Calculated properties

| Crystal | Space group | System | experimental value | Method | Bulk modulus B [GPa] |
|---|---|---|---|---|---|
| ScGaN<sub>2</sub> | No. 156 | - | - | PBEsol | 157 |
| In2AlNAs2 | I-4m2 | - | - | PET-MAD-S 1.6 (machine-learned potential) | 79 |
| Na5Mg | P-62m | - | - | PET-OMAD-S (machine-learned potential) | 10 |
| GeSnSSe | No. 160 | - | - | PET-OMAD-S (machine-learned potential) | 46 |
| LiKSe | No. 129 | - | - | PBEsol | 26 |
| AlB2N3 | Cmc21 | - | - | PET-OMAD-S (machine-learned potential) | 290 |
| delta-titanium mononitride | - | - | bulk modulus = 325 GPa (cubic) | optB88-vdW | 280 |
| YTlTe<sub>2</sub> | No. 166 | - | - | PBEsol | 36 |
| alpha-magnesium bismuthide | - | - | bulk modulus = 37 GPa (trigonal CaAl2Si2-type, 300 K, equation of state fit to powder XRD) | PBEsol | 40 |
| AlInN<sub>2</sub> | No. 166 | - | - | PET-OMAD-S (machine-learned potential) | 200 |
| bcc niobium metal | - | - | bulk modulus = 170 GPa (bcc) | PBEsol | 184 |
| ZrS (zirconium monosulfide) | No. 129 | - | - | CHGNet 0.3.0 (machine-learned potential) | 61 |
| B2 RhMg | - | - | - | PET-OMAD-S (machine-learned potential) | 122 |
| In<sub>2</sub>PAs | No. 115 | - | - | PBEsol | 60 |
| Zn<sub>2</sub>SrN<sub>2</sub> | No. 164 | - | - | PET-OMAD-S (machine-learned potential) | 120 |
| rock salt titanium monocarbide | - | - | bulk modulus = 242 GPa (cubic, polycrystal, 293 K) | optB88-vdW | 254 |
| Ga4Sb3P | P-43m | - | - | PBEsol | 57 |
| Ge<sub>3</sub>Si | No. 115 | - | - | PBEsol | 75 |
| Bi<sub>2</sub>Mg<sub>2</sub>Ca | No. 164 | - | bulk modulus = 36 GPa (resonant ultrasound spectroscopy) | PBEsol | 38 |
| AlGaP<sub>2</sub> | No. 115 | - | - | PBEsol | 86 |
| AlNbTiC | No. 187 | - | AlNbTiC (alloy, P63/mmc): bulk modulus = 183 GPa (synchrotron XRD in diamond anvil cell) | PBEsol | 169 |
| WV<sub>3</sub> | No. 225 | - | - | PET-OMAD-S (machine-learned potential) | 196 |
| antifluorite Na2S | Fm-3m | -2% biaxial strain in the (001) plane | unstrained Na2S (antifluorite, Fm-3m): bulk modulus = 49.4 GPa (isothermal, literature value used as model input) | PBEsol | 33 |
| zinc blende gallium(III) phosphide | - | -2% equibiaxial strain in (111) | unstrained GaP (zincblende, F-43m): bulk modulus = 87.4 GPa (EXAFS) | PBEsol | 97 |